Simulation summary

Within optB86b-vdW, SiSTe [R-3m] (-1.5% biaxial strain in the (0001) plane) is found to have a mean atomic volume of 22.0 Å³/atom.
AlB4N4P [R3m] was studied in PET-OMat-S (machine-learned potential), where its frequency of the lowest Γ-point optical mode (negative values denote imaginary frequencies) equals 153.5 cm-1.
Within DFT-HSE06, W3Fe [R-3m] is found to have a mean atomic volume of 15.1 Å³/atom.
Within DFT-HSE06, Ir2MgAl [P4/mmm] is found to have a bulk modulus B of 199 GPa.
Within DFT-PBEsol, ScO2 [P-1] is found to have a frequency of the lowest Γ-point optical mode (negative values denote imaginary frequencies) of 91.22 cm-1.
Mg3ZnO4 [C2/m] (-0.8% biaxial strain in the (010) plane) was studied in DFT-r2SCAN, where its cell parameter a equals 9.804 angstrom, its length of lattice vector b equals 2.996 angstrom, its c equals 5.121 angstrom, its volumetric mass density equals 4.536 g/cm3, its nearest-neighbor distance averaged over all atoms equals 2.084 angstrom and its shortest bond length from O to its first coordination sphere equals 2.077 angstrom.
Within DFT-PBEsol, Rh3Si [P4/mmm] is found to have a formation energy from the elements of -0.42 eV atom⁻¹.
Within DFT-HSE06, Ca2CrSbO6 [C2/m] is found to have an electron effective mass m* of 0.83 m0.
Within TM, GaAlBAs3 [P3m1] is found to have a formation energy from the elements of -0.05 eV atom⁻¹.
Within GFN1-xTB (tight binding), Ga4P2AsSb [P-42m] (remark: without LO-TO splitting) is found to have a highest optical phonon frequency at Γ of 287 cm-1.
Within r²SCAN+SOC, ZrTaZn [Imma] is found to have a N(E) within ~0.2 eV of EF of 0.888 states/eV per atom.
In experiments on OsB2 (Pmmn) at ambient pressure, the volume is 9.14 Å³/atom (diffraction). orthorhombic osmium diboride [Pmmn] (at 1.5 GPa) was studied in DFT (LDA), where its mean atomic volume equals 9.0 Å³/atom.
Within PET-OMAD-S (machine-learned potential), BaWAs3 [C2/m] is found to have a mean atomic volume of 28.0 Å³/atom.
Within DFT-PBEsol, Ga2AlP2Sb [I-4m2] is found to have a frequency of the lowest Γ-point optical mode (negative values denote imaginary frequencies) of 65.39 cm-1, an average lattice thermal conductivity at room temperature of 18.44 W m⁻¹ K⁻¹, a basal-plane (⊥ c) lattice thermal conductivity at room temperature of 21.18 W m⁻¹ K⁻¹ and an average lattice thermal conductivity of the isotopically pure crystal at room temperature of 18.75 W m⁻¹ K⁻¹.
Ir5In [P-62m] was studied in PET-OMAD-S (machine-learned potential), where its mean atomic volume equals 14.9 Å³/atom.
Within PET-OMat-S (machine-learned potential), ScCuS2 [R-3m] (remark: without LO-TO splitting) is found to have a highest optical phonon frequency at Γ of 424 cm-1.
Within DFT-HSE06, Ti2V3Ni [R-3m] is found to have a frequency of the lowest Γ-point optical mode (negative values denote imaginary frequencies) of 155.4 cm-1.
Within DFT-PBEsol, anti-CdCl2-type diyttrium carbide (-0.8% biaxial strain in the (0001) plane) is found to have a frequency of the lowest Γ-point optical mode (negative values denote imaginary frequencies) of 136.8 cm-1.
lithium magnesium borate [P-1] was studied in MACE-MPA-0+D3(BJ) (machine-learned potential), where its mean atomic volume equals 9.6 Å³/atom.
Within r²SCAN+D3(BJ)-ATM, ZnSiPSb [Cc] (-0.75% biaxial strain in the (001) plane) (remark: doubtful) is found to have an ε∞ (isotropic average) of 12.23 and an orientationally averaged refractive index in the long-wavelength limit of 3.497.
ScAlN2 [Pmmn] (+1.5% uniaxial strain along [100]) was studied in DFT-PBEsol, where its energy difference ΔE with respect to the unstrained lattice equals 3.052 meV atom⁻¹ and its longitudinal stress in uniaxial tension (+) or compression (−) equals 6.762 GPa.
Hf4Cr [I4/m] was studied in DFT-r2SCAN, where its N(E) within ~0.2 eV of EF equals 1.150 states/eV per atom, its isotropic shear modulus μ (Hill approximation) equals 32.60 GPa, its Young's modulus (Voigt–Reuss–Hill average) equals 89.05 GPa, its elastic stiffness constant C11 equals 141.5 GPa, its elastic stiffness constant C12 equals 100.9 GPa and its elastic stiffness constant C13 equals 73.84 GPa.
In experiments on unstrained WO3 (P21/c), the smallest direct gap is 3.5 eV (direct optical gap, photoelectrochemical). WO3 [Pm-3m] (+4.5% shear strain between [001] and [110]) was studied in HISS+SOC, where its computed lowest direct bandgap equals 3.146 eV, its energy difference ΔE with respect to the unstrained lattice equals 7.054 meV atom⁻¹ and its shear stress equals 3.776 GPa.
LiSr2CuSb2 [P-6m2] (on the lattice of LiSr2CuAs2) was studied in TPSSh, where its computed lowest direct bandgap equals 0.840 eV.